Calculated properties

Compound & Symmetry & Functional & Result & experimental value \\
\hline
boron fluoride oxide & Pnma & r2SCAN+D4 & E_f -2.8 eV per atom & B3O3F3 (phase not stated): formation enthalpy = -2454 kJ/mol (298.15 K, solution calorimetry) \\
EuIn2 & P-3m1 & GGA-PBE & theoretical density 7.41 g/cm^3; formation energy ΔEcp relative to the most competing phases 30 meV atom⁻¹; E_coh 2.66 eV per atom; electronic DOS g(EF) 0.63 per eV per atom & - \\
Ni₂Bi₂Sb & P6₃/mmc & r²SCAN & shear modulus 24 GPa; E 63 GPa & - \\
Pd₃Cu₄ & R3̄m & r²SCAN & B0 158 GPa & - \\
CuPt-ordered InAlP2 & R3m & r2SCANh & total magnetic moment per atom 0.0 μB/atom & - \\
EuYO₃ & P3m1 & PBEsol with Hubbard-I f levels & DFT+Hubbard-I bandgap, when zero or bounded by a 4f state 3.3 eV & - \\
monoclinic magnesium tungsten oxide & - & HSE & theoretical minimum direct band gap 5.04 eV; theoretical density 6.89 g/cm^3 & band gap = 4.06 eV (wolframite, monoclinic), density = 6.89 g/cm³ \\
Fe₂V₂O₇ & P1̄ & HSE & electronic band gap at the HSE06 level 1.09 eV & - \\
MnAu₂Zn & Fm3̄m & GGA-PBE & volume 16 Å3/atom & - \\
K₂CoI₄ & P2₁/m & r2SCAN+rVV10 & volume 39 Å3/atom & - \\
silicon oxide phosphate & R3̄ & DD-r2SCANH & offset of the lowest direct gap above the band gap computed with DD-r²SCANH 0.00 eV & - \\
Li₂As & Fm3̄m & r²SCAN & theoretical density 2.69 g/cm^3; formation energy ΔEcp relative to the most competing phases 230 meV atom⁻¹; E_coh 2.52 eV per atom; electronic DOS g(EF) 0.71 per eV per atom & - \\
M'-YTaO4 & P2/c & GGA-PBE & total magnetic moment per atom 0.0 μB/atom & - \\
Zn₃Sn₃As₂P₄ & Cm & r²SCAN & E_f -0.2 eV per atom & - \\
La₂Cu₂BeGa₃ & Amm2 & the learned potential PET-MAD, at its own relaxed structure and not DFT's & MLIP-relaxed volume 19.46 Å3/atom; formation energy ΔEf with structures relaxed and evaluated by a machine-learned interatomic potential -0.447 eV per atom; MLIP energy above competing phases (MLIP-relaxed structures) 76 meV atom⁻¹ & - \\
cubic caesium antimonide & - & r2SCAN+rVV10 & E_f -0.6 eV per atom & - \\
Pd₂ZrGa & P6₃/mmc & GGA-PBE & volume 17 Å3/atom & - \\
Sc₂IBr₂ & C2/m & HSEsol & theoretical band gap 1.0 eV & - \\
BaAg₂SiSe₄ & I4̄2m & HSEsol & E_f -0.9 eV per atom & - \\
LiRh₆B & R3̄ & r²SCAN & shear modulus 73 GPa; E 196 GPa & - \\
CPNBr2 & Pnma & r2SCAN+D4 & volume 25 Å3/atom & - \\
potassium aluminium hydride & I4₁/amd & r²SCAN & total magnetic moment per atom 0.0 μB/atom & - \\
MnAsO₄·H₂O & C2/c & r²SCAN & volume 11 Å3/atom & volume = 9.94 Å³/atom (4 K, diffraction) \\
Ir₃Sb₂Te₄ & P2₁/c & r2SCAN+rVV10 & theoretical density 10.89 g/cm^3; formation energy ΔEcp relative to the most competing phases 56 meV atom⁻¹; E_coh 4.65 eV per atom; electronic DOS g(EF) 0.46 per eV per atom & - \\
PaOs & Cmcm & r²SCAN & E_f -0.5 eV per atom & - \\
CaB₂C₄ & C2 & r²SCAN & volume 11 Å3/atom & - \\
TbPd4In3 & Im-3m & GGA-PBE & E_f -0.6 eV per atom & - \\
Sr₂MnWO₆ & P2₁/c & r2SCAN+U+rVV10 & maximum local moment m_max 4.18 Bohr magnetons; magnetisation μ0M 0.00 T; lowest energy among non-FM spin configurations, referenced to FM -10 meV per magnetic atom & ordered moment = 4.54 μB (for Mn, 2.4 K, neutron powder diffraction) \\
LiCo₃O₅ & P1̄ & r2SCAN+U & total magnetic moment per atom 0.0 μB/atom & - \\
ZrPtSb & Pnma & r²SCAN & B0 145 GPa & - \\
La2YMn3P3O3 & P4/nmm & r²SCAN & E_f -2.2 eV per atom & - \\
ScNi₂CuZn₂ & P6/mmm & r²SCAN & B0 133 GPa & - \\